Calculated properties

r²SCAN run on In3Ga5P2As6 [R3m], at 3 GPa finished: calculated min. direct gap = 0.486 eV
GGA-PBEsol run on HfSeH₂ [No. 160] finished: lowest ω_opt(Γ) (< 0 if imaginary) = 169.6 1/cm
WC run on HfV₂N [No. 129] finished: density of electronic states g(E) within roughly 0.2 eV on either side of the Fermi level = 0.868 states/eV per atom
GGA-PBEsol run on La₂IrTe [No. 166] finished: lowest ω_opt(Γ) (< 0 if imaginary) = 76.70 1/cm
GFN1-xTB (tight binding) run on In5N4Sb [I-4] (remark: without LO-TO splitting) finished: maximum zone-center phonon frequency (no LO-TO splitting) = 448 1/cm
LDA run on CaMgYWO₆ [No. 8] (remark: doubtful: it includes the strain energy of another functional's geometry) finished: ΔEf = -3.06 eV per atom
HSE06+D3 run on Mg₄BrClI₆ [No. 8] finished: density = 4.073 g/cm³, average nearest-neighbour interatomic distance = 2.755 angstrom, unit-cell parameter a = 13.96 angstrom, b-axis lattice constant = 8.126 angstrom, unit cell dimension c = 9.825 angstrom, lattice angle β of the conventional cell = 134.5 degrees
HSE run on TiCuZnAl [Pmmm] (remark: doubtful: it relaxed to a cell whose proportions differ from the given one's by over 8%) finished: density of electronic states g(E) within roughly 0.2 eV on either side of the Fermi level = 0.426 states/eV per atom, average electron speed at the Fermi level = 5.353 10⁵ m/s
LDA run on MgRh₂Si [No. 225] finished: density of electronic states g(E) within roughly 0.2 eV on either side of the Fermi level = 0.360 states/eV per atom, average electron speed at the Fermi level = 4.290 10⁵ m/s
rVV10 run on As₂STeSe [No. 10], at the lattice parameters of Sb₂STeSe (remark: without LO-TO splitting) finished: maximum zone-center phonon frequency (no LO-TO splitting) = 199 1/cm
BEEF-vdW run on Ti₃Mo₂Si₃C₈ [No. 156] finished: ΔEf = 0.05 eV per atom
HISS+SOC run on TaTe₄ [No. 124], under uniaxial strain of -0.8% in the [001] direction finished: calculated energy band gap = 0.00 eV; vs experimental value: unstrained TaTe4 (P4/mcc): band gap 0 eV (metallic, no gap)
PET-OMat-S (machine-learned potential) run on FeIrRh₃ [No. 8] (remark: not the ground state) finished: transverse wave speed cT in a polycrystalline solid = 3.460 km s⁻¹, Debye temperature from elastic constants = 478.1 K
HSE run on InAlSb₂ [No. 65] (remark: doubtful: it includes the strain energy of another functional's geometry) finished: ΔEf = 0.10 eV per atom
r²SCAN run on CdSnGeZnS₄ [No. 6] (remark: doubtful) finished: total (electronic + ionic) dielectric constant = 17.8
r²SCAN run on Ba2MgTeO6 [C2/m], on the lattice of Sr2MgTeO6 finished: calculated min. direct gap = 3.482 eV